crystal & space group & case & experiment & theory & remark & volume per atom [Å³/atom] \\
\hline
sodium bismuth fluoride Na₅BiF₈ & C2/m & - & - & PBEsol & doubtful: it relaxed to a cell whose proportions differ from the given one's by over 8% & 16 \\
K₆O₂S & P3̄1m & - & - & r2SCAN & - & 31 \\
gamma-ZnCl₂ & - & - & ZnCl2 (P21/c): volume = 25.10 Å³/atom (diffraction) & rVV10 & - & 24 \\
1T-ZrS₂ & P3̄m1 & - & - & PET-OMat-S+D3(BJ) (machine-learned potential) & - & 22 \\
In₃N₂P & P3m1 & - & - & HISS & - & 18 \\
V₄GaGeC₂ & P6̄m2 & - & - & AM05 & - & 12 \\
CaRh₂GeP & I4mm & - & - & PET-OMAD-S (machine-learned potential) & - & 16 \\
silver tin gallium fluoride AgSnGaF₆ & P312 & at 15 GPa & - & r2SCAN & - & 12 \\
PdAl₂ intermetallic & Fm3̄m & +1.2% biaxial strain in the (001) plane & - & optB88-vdW & - & 18 \\
niobium silicide NbSi & Cmcm & - & - & PET-MAD-S 1.6 (machine-learned potential) & - & 15 \\
magnesium cadmium telluride MgCd₅Te₆ & P3m1 & - & - & PBEsol & - & 34 \\
calcium molybdenum oxide CaMo₂O₄ & I4₁/amd & - & - & SOGGA11 & - & 12 \\
YPd2Zn & Fm-3m & - & - & PET-OMAD-S (machine-learned potential) & - & 17 \\
NiAu₄In intermetallic & P4/mmm & - & - & r2SCAN & - & 17 \\
BaSr3SnGe3 & Pmm2 & - & - & PBEsol & - & 30 \\
calcium copper sulfide CaCu₂S₂ & P3̄m1 & - & - & mBEEF & - & 17 \\